1. As4Se3SBr4 [Cm, #8]: PET-OMat-S+D3(BJ) (machine-learned potential) modulus of rigidity (Hill average) 8.78 GPa, Young's modulus E in the Hill approximation 23.28 GPa, highest Gamma-point phonon wavenumber of the calculated cell 303.7 cm^-1, mixing energy relative to AsSeBr and AsSBr in the P21/m structure 1.446 meV per atom, Poisson's ratio (Voigt–Reuss–Hill average) 0.325
2. 2H-SiC [P63mc, #186], biaxially strained by +1.5% in the (11-20) plane, cell otherwise fixed: r²SCAN mean nearest-neighbour (NN) spacing 1.896 angstrom, shortest bond length from C to its first coordination sphere 1.896 angstrom, maximum first-shell bond length around carbon 1.922 angstrom
3. VMoCu2Al2 [P4mm, #99]: GGA-PBEsol electronic DOS in a window of about ±0.4 eV centered on the Fermi energy 0.505 states/eV per atom, highest Gamma-point phonon wavenumber of the calculated cell 330.0 cm^-1, mixing energy relative to VCuAl and MoCuAl in the P4/nmm structure -5.541 meV per atom
4. Rb2TlI3 [Immm, #71], (001) biaxial strain, ε = +0.75%: DFT-LDA minimum optical phonon frequency ω_min at the Γ point (imaginary modes negative) 22.52 cm^-1
5. PtGaSi [F-43m, #216]: r²SCAN electron mean free path at 300 K 6.677 nm
6. NiAl [Pmmn, #59]: PET-OMat-S (machine-learned potential) (remark: without LO-TO splitting) highest phonon wavenumber at q = 0 (without LO–TO splitting) 349 cm^-1
7. ordered Mg0.25Cd0.25Hg0.5Te [I-42m, #121]: GGA-PBEsol elastic constant C33 50.09 GPa, elastic constant C44 18.58 GPa, Poisson's ratio (Voigt–Reuss–Hill average) 0.351, longitudinal sound velocity vl (polycrystalline) 3.014 km/s, polycrystalline shear wave velocity 1.443 km/s, Debye temperature from elastic constants 148.8 K
8. Sc2RuPt [P4/mmm], +2% biaxial strain in the (100) plane: SOGGA average volume per atom 16.8 Å³/atom
9. SiSe2 [C2221, #20]: DD-r2SCANH calculated E_gap 3.27 eV; vs experimental value: SiSe2 (phase not stated): band gap = 2.4 eV
10. BaHfSb2 [R-3m, #166]: GGA-PBEsol ΔHf -0.75 eV per atom
11. PbO [I4/m], +3.6% shear strain between [100] and [001]: HSE calculated Eg^dir 2.387 eV; vs experimental value: unstrained PbO (P4/nmm): smallest direct gap = 2.84 eV (300 K, optical absorption)
12. Na2ZrO3 [C2/c, #15], lattice fixed to that of Na2TiO3: GGA-PBEsol (remark: without LO-TO splitting) highest phonon wavenumber at q = 0 (without LO–TO splitting) 759 cm^-1
13. SrAg2GaGe [I4mm, #107]: r²SCAN ab-plane electron-phonon resistivity at 300 K 23.93 μΩ cm, phonon resistivity ρph parallel to c at T = 300 K 10.33 μΩ cm, electron-phonon coupling strength λ 0.433, electron mean free path at 300 K 9.094 nm
14. YHfZr [P3m1, #156]: r²SCAN average volume per atom 25.5 Å³/atom
15. epsilon-HfH2 [I4/mmm]: HSE calculated E_gap 0.00 eV
16. Pb2CdS2Se [Cm, #8], (001) biaxial strain, ε = +3%: LC-ωPBE+SOC calculated Eg^dir 4.890 eV
17. ordered PbS0.75Se0.25 [R3m, #160]: GGA-PBEsol ΔHf -0.42 eV per atom
18. CdAg2VS4 [I-4, #82]: GGA-PBEsol (remark: without LO-TO splitting) highest phonon wavenumber at q = 0 (without LO–TO splitting) 408 cm^-1
19. Pb2SBr2 [R-3m]: GLLB-SC calculated Eg^dir 2.730 eV
20. PbGeSi6 [R3m]: AM05 average volume per atom 22.7 Å³/atom
21. Rb4H4TeSSe2 [Cm, #8]: GGA-PBEsol compression modulus 11 GPa
22. YPd5Te [P4/mmm, #123]: GGA-PBEsol minimum optical phonon frequency ω_min at the Γ point (imaginary modes negative) 98.73 cm^-1, ab-plane electron-phonon resistivity at 300 K 46.01 μΩ cm, phonon resistivity ρph parallel to c at T = 300 K 35.36 μΩ cm, electron-phonon coupling strength λ 0.271, electron mean free path at 300 K 6.951 nm
23. ordered InAs0.75Sb0.25 [R3m, #160]: MACE-MPA-0 (machine-learned potential) ΔHf -0.20 eV per atom
24. AgMnInS3 [P1, #1], (001) biaxial strain, ε = -1%: Hartree-Fock magnetic moment 0.00 Bohr magnetons per atom
25. Li2AgBiS4 [I-42m, #121]: PBEsol+D3(BJ) ΔHf -0.57 eV per atom
26. Ag2GeTe2Se [Cmc21, #36]: DFT-LDA average volume per atom 27.9 Å³/atom
27. Sc3RuLiAg [I4/mmm, #139]: HSE calculated E_gap 0.00 eV
28. ordered SrCuGe0.5Si0.5 [P4mm, #99]: HISS calculated E_gap 0.00 eV
29. ordered Si0.5Sn0.5 [P-6m2, #187], at 1 GPa: HSE relative volume change -1.489 %
30. Ca3Zn3BiP2H3 [R3]: GGA-PBEsol elastic constant C13 26.79 GPa, elastic constant C33 68.44 GPa, elastic constant C44 37.31 GPa, Poisson's ratio (Voigt–Reuss–Hill average) 0.232, longitudinal sound velocity vl (polycrystalline) 4.657 km/s, polycrystalline shear wave velocity 2.752 km/s
31. LaIr2Zn2B [P4/mmm, #123]: HSE12s calculated E_gap 0.00 eV
32. InGaTe2 [P4/mmm], at 6 GPa: r²SCAN electronic DOS in a window of about ±0.2 eV centered on the Fermi energy 0.404 states/eV per atom, directionally averaged bare plasma frequency 6.375 eV, ab-plane unscreened plasma frequency 6.331 eV, bare c-axis plasma frequency ωp,c 6.462 eV, product of resistivity and electron mean free path, averaged over directions 12.79 10⁻¹⁶ Ω m², in-plane ρλ product 12.96 10⁻¹⁶ Ω m²